{"compound": "ordered In0.5Ga1.5O3", "space_group": "R3, No. 146", "system": "biaxial ε∥ = -1.6%, (0001) plane", "method": "PBEsol", "cell length a [Å]": 5.053, "lattice constant c [Å]": 13.88, "crystallographic density Dx [g cm⁻³]": 6.814, "mean nearest-neighbour distance [Å]": 1.941, "shortest O–neighbor distance in the first coordination shell [Å]": 1.915, "distance from O to its farthest first-shell neighbor [Å]": 2.253}
{"compound": "NbW4", "space_group": "Fmmm", "system": "-2% uniaxial strain along [010]", "method": "PBEsol", "cell length a [Å]": 3.184, "lattice parameter b [Å]": 4.396, "lattice constant c [Å]": 22.70, "crystallographic density Dx [g cm⁻³]": 17.32, "mean nearest-neighbour distance [Å]": 2.714, "shortest Nb–neighbor distance in the first coordination shell [Å]": 2.714}
{"compound": "HgPdBa2O4", "space_group": "P4/mmm, No. 123", "method": "PBEsol", "cell length a [Å]": 3.971, "lattice constant c [Å]": 9.693, "crystallographic density Dx [g cm⁻³]": 7.016, "mean nearest-neighbour distance [Å]": 2.176}
{"compound": "protoenstatite (magnesium metasilicate)", "system": "biaxial ε∥ = +2.4%, (001) plane", "measured": "MgSiO3 (Pbcn): a = 9.349, b = 8.929, c = 5.361 Å (diffraction, on the paper's own axes); unstrained MgSiO3 (protoenstatite, Pbcn): density 3.1 g/cm³ (293 K)", "method": "LDA", "cell length a [Å]": 9.430, "lattice parameter b [Å]": 8.827, "lattice constant c [Å]": 5.207, "crystallographic density Dx [g cm⁻³]": 3.077, "mean nearest-neighbour distance [Å]": 1.702, "shortest Si–neighbor distance in the first coordination shell [Å]": 1.603}
{"compound": "Zn2NBr", "space_group": "Pnma, No. 62", "system": "biaxial ε∥ = -2.4%, (100) plane", "method": "PBE", "cell length a [Å]": 6.399, "lattice parameter b [Å]": 6.023, "lattice constant c [Å]": 7.587, "crystallographic density Dx [g cm⁻³]": 5.103, "mean nearest-neighbour distance [Å]": 2.072, "shortest N–neighbor distance in the first coordination shell [Å]": 1.875}
{"compound": "Ni6Ge2P", "space_group": "P-62m", "system": "at 6 GPa", "method": "PBEsol", "cell length a [Å]": 6.059, "lattice constant c [Å]": 3.126, "crystallographic density Dx [g cm⁻³]": 8.829, "mean nearest-neighbour distance [Å]": 2.262, "shortest Ni–neighbor distance in the first coordination shell [Å]": 2.188, "distance from Ni to its farthest first-shell neighbor [Å]": 2.694}
{"compound": "WRe", "space_group": "Pm-3m", "system": "at 16 GPa", "method": "PBE", "cell length a [Å]": 3.099, "crystallographic density Dx [g cm⁻³]": 20.64, "mean nearest-neighbour distance [Å]": 2.684, "shortest W nearest-neighbor distance [Å]": 2.684}
{"compound": "ordered Hf0.5Zr0.5O2", "space_group": "Pc, No. 7", "system": "pressure: 4.5 GPa", "method": "PBE", "cell length a [Å]": 5.122, "lattice parameter b [Å]": 5.218, "lattice constant c [Å]": 5.290, "crystallographic density Dx [g cm⁻³]": 7.944, "mean nearest-neighbour distance [Å]": 2.083, "shortest Hf–neighbor distance in the first coordination shell [Å]": 2.053}
{"compound": "Hf2Mn3Al", "space_group": "P63/mmc", "method": "PBE", "cell length a [Å]": 4.964, "lattice constant c [Å]": 8.227}
{"compound": "Li2PdP2O7", "space_group": "Imma", "system": "+1.5% uniaxial strain along [100]", "measured": "Li2PdP2O7 (Imma): a = 7.495, b = 12.586, c = 5.812 Å (diffraction, on the paper's own axes)", "method": "PBE", "cell length a [Å]": 6.603, "lattice parameter b [Å]": 13.15, "lattice constant c [Å]": 7.244, "crystallographic density Dx [g cm⁻³]": 3.108, "mean nearest-neighbour distance [Å]": 1.657, "shortest Li–neighbor distance in the first coordination shell [Å]": 1.979}
{"compound": "Nb2W3C2N3", "space_group": "P-6m2", "system": "+1% biaxial strain in the (0001) plane", "method": "r2SCAN", "cell length a [Å]": 2.961, "lattice constant c [Å]": 14.25, "crystallographic density Dx [g cm⁻³]": 12.33, "mean nearest-neighbour distance [Å]": 2.192, "shortest N–neighbor distance in the first coordination shell [Å]": 2.188, "distance from N to its farthest first-shell neighbor [Å]": 2.251}
{"compound": "Mn3LaSrO7", "space_group": "P2_1, No. 4", "method": "PBE+U", "cell length a [Å]": 5.643, "lattice parameter b [Å]": 8.213, "lattice constant c [Å]": 7.577, "lattice parameter β (conventional cell) [°]": 92.50}
{"compound": "rock-salt tin arsenide", "system": "pressure: 1 GPa", "measured": "SnAs (rock-salt, Fm-3m) at ambient pressure: a = 5.68 Å", "method": "PBEsol", "cell length a [Å]": 5.690, "crystallographic density Dx [g cm⁻³]": 6.980, "mean nearest-neighbour distance [Å]": 2.845, "shortest Sn–neighbor distance in the first coordination shell [Å]": 2.845, "distance from Sn to its farthest first-shell neighbor [Å]": 2.845, "relative change in volume ΔV/V0 [%]": -1.315}
{"compound": "GaIn2P2As", "space_group": "Imm2, No. 44", "method": "PBEsol", "cell length a [Å]": 4.104, "lattice parameter b [Å]": 12.27, "lattice constant c [Å]": 5.811, "crystallographic density Dx [g cm⁻³]": 4.950, "mean nearest-neighbour distance [Å]": 2.437}
{"compound": "CoZr2P2", "space_group": "P6_3/mmc, No. 194", "method": "PBE", "cell length a [Å]": 3.806, "lattice constant c [Å]": 12.83}
{"compound": "CdMnPI", "space_group": "Cm", "system": "+1% biaxial strain in the (001) plane", "method": "PBEsol", "cell length a [Å]": 6.691, "lattice parameter b [Å]": 3.982, "crystallographic density Dx [g cm⁻³]": 5.620, "mean nearest-neighbour distance [Å]": 2.491, "shortest P–neighbor distance in the first coordination shell [Å]": 2.332, "distance from P to its farthest first-shell neighbor [Å]": 2.597}
{"compound": "NiPtGe", "space_group": "Pm, No. 6", "system": "biaxial ε∥ = +0.8%, (010) plane", "method": "PBE", "cell length a [Å]": 6.549, "lattice parameter b [Å]": 3.580, "lattice constant c [Å]": 7.400, "crystallographic density Dx [g cm⁻³]": 12.50, "mean nearest-neighbour distance [Å]": 2.401, "shortest Ge–neighbor distance in the first coordination shell [Å]": 2.296}
{"compound": "BiPtEu", "space_group": "P-6m2, No. 187", "system": "pressure: 2 GPa", "method": "PBEsol", "cell length a [Å]": 4.726, "lattice constant c [Å]": 3.650, "crystallographic density Dx [g cm⁻³]": 13.08, "mean nearest-neighbour distance [Å]": 2.913, "mean Eu-site bond distance (CN = 12) [Å]": 3.283}
{"compound": "Au2BiScO4", "space_group": "P-3m1", "system": "+0.75% biaxial strain in the (0001) plane", "method": "r2SCAN", "cell length a [Å]": 3.466, "crystallographic density Dx [g cm⁻³]": 9.169, "mean nearest-neighbour distance [Å]": 2.089, "shortest Sc–neighbor distance in the first coordination shell [Å]": 2.194, "distance from Sc to its farthest first-shell neighbor [Å]": 2.194, "(0001) out-of-plane strain [%]": -0.561}
{"compound": "ordered Ta0.25Nb0.75Co2", "space_group": "P-4m2, No. 115", "system": "biaxial ε∥ = -1%, (001) plane", "method": "LDA", "cell length a [Å]": 4.612, "lattice constant c [Å]": 6.653, "crystallographic density Dx [g cm⁻³]": 10.93, "mean nearest-neighbour distance [Å]": 2.436, "shortest Ta–neighbor distance in the first coordination shell [Å]": 2.706, "distance from Ta to its farthest first-shell neighbor [Å]": 2.849}
{"compound": "wurtzite AlSb", "space_group": "P63mc", "system": "+2.4% biaxial strain in the (0001) plane", "measured": "unstrained AlSb (F-43m): density 4.26 g/cm³ (300 K)", "method": "PBE", "cell length a [Å]": 4.500, "lattice constant c [Å]": 7.160, "crystallographic density Dx [g cm⁻³]": 3.934, "mean nearest-neighbour distance [Å]": 2.713, "shortest Sb–neighbor distance in the first coordination shell [Å]": 2.713, "distance from Sb to its farthest first-shell neighbor [Å]": 2.739}
{"compound": "InGaO3", "space_group": "R32", "system": "-1.5% biaxial strain in the (0001) plane", "method": "PBE", "cell length a [Å]": 5.265, "lattice constant c [Å]": 14.31, "crystallographic density Dx [g cm⁻³]": 6.744, "mean nearest-neighbour distance [Å]": 2.044, "shortest O–neighbor distance in the first coordination shell [Å]": 1.991, "distance from O to its farthest first-shell neighbor [Å]": 2.100}
{"compound": "ordered Ta0.5Nb0.5MoCo6", "space_group": "P-6m2, No. 187", "system": "biaxial ε∥ = +1%, (0001) plane", "method": "PBE", "cell length a [Å]": 5.183, "lattice constant c [Å]": 8.183, "crystallographic density Dx [g cm⁻³]": 10.23, "mean nearest-neighbour distance [Å]": 2.500, "shortest Ta–neighbor distance in the first coordination shell [Å]": 2.584, "distance from Ta to its farthest first-shell neighbor [Å]": 2.592}
{"compound": "Ga2AlN3", "space_group": "Cmc21", "system": "-0.8% biaxial strain in the (001) plane", "method": "PBEsol", "cell length a [Å]": 3.133, "lattice parameter b [Å]": 16.26, "lattice constant c [Å]": 5.147, "crystallographic density Dx [g cm⁻³]": 5.279, "mean nearest-neighbour distance [Å]": 1.901, "shortest Al–neighbor distance in the first coordination shell [Å]": 1.877}
{"compound": "Ag2W3", "space_group": "Fmmm, No. 69", "system": "biaxial ε∥ = +2.4%, (100) plane", "method": "PBEsol", "cell length a [Å]": 3.088, "lattice parameter b [Å]": 4.550, "lattice constant c [Å]": 23.40, "crystallographic density Dx [g cm⁻³]": 15.50, "mean nearest-neighbour distance [Å]": 2.721, "shortest Ag–neighbor distance in the first coordination shell [Å]": 2.749}
{"compound": "CuZn4Ca", "space_group": "Cmmm, No. 65", "method": "PBEsol", "cell length a [Å]": 5.267, "lattice parameter b [Å]": 8.976, "lattice constant c [Å]": 4.137, "crystallographic density Dx [g cm⁻³]": 6.200, "mean nearest-neighbour distance [Å]": 2.616, "shortest Ca–neighbor distance in the first coordination shell [Å]": 2.994}
{"compound": "germania", "space_group": "C222_1, No. 20", "system": "biaxial ε∥ = +2%, (001) plane", "measured": "unstrained GeO2 (phase not stated): density 4.228 g/cm³ (298 K)", "method": "PBEsol", "cell length a [Å]": 5.135, "lattice parameter b [Å]": 9.207, "lattice constant c [Å]": 8.579, "crystallographic density Dx [g cm⁻³]": 3.427, "mean nearest-neighbour distance [Å]": 1.740, "shortest O–neighbor distance in the first coordination shell [Å]": 1.726}
{"compound": "Ni5CoIr2Si8", "space_group": "Pm, No. 6", "system": "uniaxial [010] strain of +1%", "method": "PBE", "cell length a [Å]": 5.239, "lattice parameter b [Å]": 3.372, "lattice constant c [Å]": 11.64, "crystallographic density Dx [g cm⁻³]": 7.764, "mean nearest-neighbour distance [Å]": 2.309, "shortest Co–neighbor distance in the first coordination shell [Å]": 2.266}
{"compound": "ordered Ga0.6Al0.4As0.8Sb0.2", "space_group": "R3m, No. 160", "system": "biaxial ε∥ = -0.8%, (0001) plane", "method": "PBEsol", "cell length a [Å]": 4.045, "lattice constant c [Å]": 50.23, "crystallographic density Dx [g cm⁻³]": 4.789, "mean nearest-neighbour distance [Å]": 2.470, "shortest Ga–neighbor distance in the first coordination shell [Å]": 2.454, "distance from Ga to its farthest first-shell neighbor [Å]": 2.635}
{"compound": "AlNbO4", "space_group": "P-4m2", "system": "at 6 GPa", "method": "PBEsol", "cell length a [Å]": 3.349, "lattice constant c [Å]": 5.046, "crystallographic density Dx [g cm⁻³]": 5.395, "mean nearest-neighbour distance [Å]": 1.889, "mean Al-site bond distance (CN = 4) [Å]": 1.890}
{"compound": "WTa4C5", "space_group": "R-3m, No. 166", "system": "biaxial ε∥ = -1.5%, (0001) plane", "method": "PBE", "cell length a [Å]": 3.107, "lattice constant c [Å]": 39.07, "crystallographic density Dx [g cm⁻³]": 14.76, "mean nearest-neighbour distance [Å]": 2.211, "shortest C–neighbor distance in the first coordination shell [Å]": 2.195, "distance from C to its farthest first-shell neighbor [Å]": 2.226}
{"compound": "MgH2MoO5", "space_group": "P-1, No. 2", "system": "uniaxial [001] strain of +2%", "measured": "MgH2MoO5 (P-1): a = 5.662, b = 5.861, c = 6.869 Å (diffraction, on the paper's own axes)", "method": "PBE", "cell length a [Å]": 5.731, "lattice parameter b [Å]": 5.838, "lattice constant c [Å]": 7.138, "crystallographic density Dx [g cm⁻³]": 3.013, "mean nearest-neighbour distance [Å]": 1.544, "shortest Mg–neighbor distance in the first coordination shell [Å]": 2.078}